DFT results

| formula | symmetry | method | remark | result | observed |
|---|---|---|---|---|---|
| orthorhombic HfSi(210)/monoclinic HfO2(10-1) interface | - | r2SCAN+rVV10 with HSE06 band edges | this method failed a lab check: a barrier's change between two metals on one substrate | n-type barrier height 1.80 eV; p-type barrier height 3.86 eV | - |
| rhombohedral PdCoO2(01-12)/hexagonal GaN(0001)A interface | - | r2SCAN+rVV10 | - | minimum interfacial distance 1.94 Å; interface dipole -0.454 eV | - |
| cubic KCl(100)/cubic CsPbF3(100) heterojunction | - | r2SCAN+rVV10 with HSE06 band edges | - | valence-band edge of KCl above that of CsPbF3 -2.40 eV; conduction-band edge of KCl above that of CsPbF3 1.43 eV | - |
| cubic NaCl(100)/SiO2(001) (P41212) heterojunction | - | r2SCAN+rVV10 with HSE06 band edges | - | valence-band edge of NaCl above that of SiO2 1.58 eV; conduction-band edge of NaCl above that of SiO2 0.705 eV | - |
| cubic LiBr(100)/tetragonal AgYTe2(100) heterojunction | - | r2SCAN+rVV10 with HSE06 band edges | - | valence-band edge of LiBr above that of AgYTe2 -1.08 eV; conduction-band edge of LiBr above that of AgYTe2 3.61 eV | - |
| fcc Pt(111)/monoclinic Ta2O5(100) interface | - | r2SCAN+rVV10 | this method failed a lab check: work of separation | work of separation 1.23 J m⁻² | - |
| AlAs(110) with a Pd2Si overlayer | - | r2SCAN with HSE06 band edges | this method failed a lab check: a barrier's change between two contacts on one III–V crystal; this method failed a lab check: a barrier's change between two nitrides or other such compounds on Si or Ge | n-type barrier height 1.03 eV; p-type barrier height 0.967 eV | - |
| Co2ZrAl | Fm-3m | r²SCAN | - | net magnetization 0.0 μ_B/atom | saturation moment per atom = 0.1975 μB |
| SiO2 | Pna21 | GW (G0W0 from r2SCAN) | - | computed E_gap 9.7 eV | SiO2 (phase not stated): band gap = 8.8 eV |
| Mg2IrAl2 | P4/nmm | PBEsol | - | modulus of rigidity 30 GPa; Young modulus 79 GPa | - |
| rhombohedral MgPdF6(01-12)/4H SiC(11-20) heterojunction | - | r2SCAN+rVV10 with HSE06 band edges | - | valence-band edge of MgPdF6 above that of SiC -2.47 eV; conduction-band edge of MgPdF6 above that of SiC -1.38 eV | - |
| Sc3P(130) | Cmcm | PBEsol | - | work function 3.5 eV | - |
| cubic HfN(100)/rock-salt MgO(100) interface, lattice match 2 | - | r2SCAN+rVV10 | this method failed a lab check: work of separation | work of separation 0.660 J m⁻² | - |
| body-centered tetragonal In(101)/cubic GaSb(110) interface, lattice match 3 | - | r2SCAN+rVV10 | this method failed a lab check: work of separation | work of separation 0.770 J m⁻² | - |
| CuSi2N3 | Cmc21 | r2SCAN+rVV10 | - | crystal density 4.56 g/cm^3; formation energy with respect to competing phases 123 meV/atom; energy of cohesion 5.61 eV atom⁻¹ | - |
| ZrS2/PtTeSe vdW heterojunction | - | r2SCAN+rVV10 | - | areal binding energy 14.5 meV/Å²; interlayer distance 3.32 Å; interface dipole 0.0632 eV | - |
| cubic YPd3(100)/rock-salt MgO(100) interface | - | r2SCAN+rVV10 | this method failed a lab check: work of separation | work of separation 1.32 J m⁻² | - |
| F-43m GaP(110) on P2/c GdTaO4(001) | - | r2SCAN+rVV10 | - | work of separation 0.768 J m⁻²; minimum interfacial distance 1.92 Å; interface dipole 0.757 eV | - |
| hexagonal GaN(11-20)/cubic Si(110) heterojunction, lattice match 3 | - | r2SCAN+rVV10 with HSE06 band edges | - | valence-band edge of GaN above that of Si -1.88 eV; conduction-band edge of GaN above that of Si 0.208 eV | the interface of GaN with Si: valence band offset = 1.8 eV (in size), conduction band offset = 0.5 eV (in size) |
| P42/mnm MgSb2O6(001) on P43212 ZnP2(001) | - | r2SCAN+rVV10 | - | work of separation 1.65 J m⁻²; minimum interfacial distance 1.55 Å; interface dipole 1.12 eV | - |
| SiGe(100) with a VGe2 overlayer | - | r2SCAN with HSE06 band edges | - | n-type barrier height 0.685 eV; p-type barrier height 0.349 eV | - |
| Pm-3m LaPb3(111) on P63/mmc K3Sb(0001) | - | r2SCAN+rVV10 | this method failed a lab check: work of separation | work of separation 0.429 J m⁻² | - |
| Nb(110)/baddeleyite-type HfO2(−111) interface | - | r2SCAN+rVV10 | - | interfacial distance 1.53 Å | - |
| marcasite-type CuSe2(010)/cubic BaF2(110) interface, lattice match 2 | - | r2SCAN+rVV10 | this method failed a lab check: work of separation | work of separation 0.249 J m⁻² | - |